| crystal | symmetry | case | functional | remark | result | expt. |
|---|---|---|---|---|---|---|
| H12CuSnN2O6 | P-1, No. 2 | (100) in-plane biaxial strain of +3% | PET-OMat-S+D3(BJ) (machine-learned potential) | - | volume 8 Å³ per atom | unstrained H12CuSnN2O6 (P-1): volume = 7.88 Å³/atom (diffraction) |
| ordered InP0.25As0.75 | P-43m, No. 215 | under uniaxial strain of -0.8% in the [111] direction | PET-OMAD-S (machine-learned potential) | - | lowest ω_opt(Γ) (< 0 if imaginary) 50.79 1/cm | - |
| LiCuBr2 | - | sheet | DFT-PBE | - | ionization potential 5.5 eV | - |
| Lu2FeGe3 (lutetium iron germanide) | P6_3/mmc, No. 194 | - | DFT-PBE | - | ΔEf -0.5 eV/atom | - |
| Ti5SnC6 (titanium tin carbide) | C2/m, No. 12 | - | SevenNet-0 (machine-learned potential) | - | lowest ω_opt(Γ) (< 0 if imaginary) 119.3 1/cm | - |
| magnetite (Fe3O4) | Fd-3m, No. 227 | - | DFT (LDA) | - | density of states within about 0.4 eV of the Fermi energy 0.464 states/eV per atom; spin polarisation near the Fermi level -78.43 %; maximum local spin moment 3.694 μB | ordered moment = 3.82 μB (for Fe, A site, polarized neutron diffraction) |
| AuGaTe2 (gold gallium telluride) | R-3m, No. 166 | - | DFT (r2SCAN) | - | theoretical bandgap 0.0 eV | - |
| HfZr2SiO8 | C222, No. 21 | - | DFT (r2SCAN) | - | volume 13 Å³ per atom | - |
| Mg3SnSi2N6 | P31m, No. 157 | (11-20) in-plane biaxial strain of -1% | DFT-PBE | - | volume 12 Å³ per atom | - |
| ZrMoP2 (zirconium molybdenum phosphide) | Imm2, No. 44 | under uniaxial strain of +1.5% in the [001] direction | DFT-PBEsol | - | longest P bond length in the first coordination shell 2.627 angstrom; average lateral strain -0.444 % | - |
| SnSeTe | - | isolated sheet, constrained to the MoSeTe lattice | hybrid DFT (HSE06) | doubtful: this k-mesh is coarse for a metal | workfunction 5.3 eV | - |
| Cu3TeS3Cl | R3m | +1% biaxial strain in the (11-20) plane | DFT-PBE | doubtful | direction-averaged optical dielectric constant 10.21; zero-frequency electronic refractive index (directional average) 3.195 | - |
| MnTe (manganese telluride) | Fm-3m, No. 225 | (001)-layered antiferromagnetic order | PW91 | doubtful: it includes the strain energy of another functional's geometry | energy referenced to the solution from a ferromagnetic initial guess -21.94 meV per Mn atom | - |
| In2O3 (indium oxide) | Pbcn, No. 60 | - | DFT-PBE | - | volume 13 Å³ per atom | In2O3 (R-3c): volume = 12.61 Å³/atom (diffraction) |
| ZnSiN2 | R3m, No. 160 | constrained to the ZnGeN2 lattice | DFT-PBE | - | lowest ω_opt(Γ) (< 0 if imaginary) 169.5 1/cm | - |
| KMgSb (potassium magnesium antimonide) | P4/nmm, No. 129 | (001) in-plane biaxial strain of -1% | HSE06@PBE | - | theoretical direct band gap 1.864 eV | - |
| Ti-W-Al compound TiWAl4 | F222, No. 22 | - | DFT-PBE | - | volume 16 Å³ per atom | - |
| ordered Ba0.5Sr0.5TiO3 | P4/mmm, No. 123 | under uniaxial strain of +2% in the [110] direction | rigid-ion Morse (force field) | - | strain-induced change in total energy 2.094 meV per atom; uniaxial stress (tension positive) 2.642 GPa | - |
| CSi9 | I-4, No. 82 | - | DFT (r2SCAN) | - | density ρ 2.491 g/cc; mean distance to the closest neighbouring atom 2.134 angstrom; lattice parameter a 8.221 angstrom; c 5.223 angstrom; mean distance between the carbon site and the 4 closest atoms 1.942 angstrom | - |
| Pb2MgBr6 (lead magnesium bromide) | P-3m1, No. 164 | - | DFT-PBE | - | me* 0.55 m0 | - |
| BN | F-43m, No. 216 | - | rev-vdW-DF2 | - | theoretical bandgap 4.5 eV | band gap = 6.1 eV (zinc blende, indirect) |
| NaNCO | R3m, No. 160 | - | DFT (LDA) | without LO-TO splitting | maximum zone-center phonon frequency (no LO-TO splitting) 2282 1/cm | - |
| CuGaSe2 (copper gallium selenide) | I4_1/amd, No. 141 | - | DFT (r2SCAN) | doubtful: it includes the strain energy of another functional's geometry | ΔE relative to I-42d 257.9 meV per atom | - |
| GaAl5N6 | Amm2 | - | PET-MAD-S 1.6 (machine-learned potential) | - | Voigt–Reuss–Hill shear modulus 121.0 GPa; Hill Young's modulus EH 303.2 GPa; polycrystalline Poisson's ratio ν (Hill average) 0.253; polycrystalline longitudinal sound velocity 9.571 km s⁻¹; S-wave velocity of the polycrystalline material 5.500 km s⁻¹; Debye temperature derived from elastic moduli 844.4 K | - |